DFT results

1. monoclinic Na2CdGe2Se6 (No. 9): revPBE (remark: it relaxed far from the starting structure) mean atomic volume 33.2 A^3/atom [measured: volume 27.11 Å³/atom (296 K, diffraction)]
2. body-centered cubic tantalum: rev-vdW-DF2 mean atomic volume 17.9 A^3/atom [measured: volume 18.01 Å³/atom (diffraction)]
3. inverse Heusler Fe2CoSi: r2SCAN0 mean atomic volume 11.8 A^3/atom
4. nickelphosphide (trinickel phosphide): DFT-HSE06 mean atomic volume 10.8 A^3/atom [measured: volume 10.98 Å³/atom (diffraction)]
5. cubic LiCu3TiS4 (No. 215): BLYP mean atomic volume 19.8 A^3/atom
6. tetragonal cerium dicarbide (No. 139): rVV10 mean atomic volume 15.4 A^3/atom [measured: volume 16.21 Å³/atom (diffraction)]
7. triclinic copper tungstate (No. 2): AM05 mean atomic volume 11.4 A^3/atom [measured: volume 11.10 Å³/atom (diffraction)]
8. ThSi (Pnma): PET-OMat (a learned potential that was trained on PBE), at its own relaxed structure and not DFT's mean atomic volume 24.3 A^3/atom [measured: volume 24.08 Å³/atom (diffraction)]
9. hexagonal Lu5Sn3 (No. 193): DFT-PBE mean atomic volume 26.6 A^3/atom
10. trigonal lead germanate (Pb5Ge3O11) (No. 143): r2SCANh mean atomic volume 17.2 A^3/atom [measured: volume 16.95 Å³/atom (298 K, diffraction)]
11. hexagonal magnesium diboride: revTPSS mean atomic volume 9.5 A^3/atom [measured: volume 9.68 Å³/atom (diffraction)]
12. orthorhombic dysprosium orthoferrite (DyFeO3) (No. 62): DFT-PBE mean atomic volume 11.4 A^3/atom [measured: volume 11.31 Å³/atom (293 K, diffraction)]
13. orthorhombic Cr3B4 (No. 71): DFT-r2SCAN mean atomic volume 8.2 A^3/atom [measured: volume 8.20 Å³/atom (diffraction)]
14. rock-salt calcium selenide (No. 225): r2SCAN+rVV10, at 300 K with vibrations mean atomic volume 26.1 A^3/atom
15. orthorhombic CsCu2I3 (No. 63): AM05 mean atomic volume 35.9 A^3/atom [measured: volume 34.94 Å³/atom (diffraction)]
16. barite (barium sulfate): SCAN mean atomic volume 14.4 A^3/atom [measured: volume 14.45 Å³/atom (diffraction)]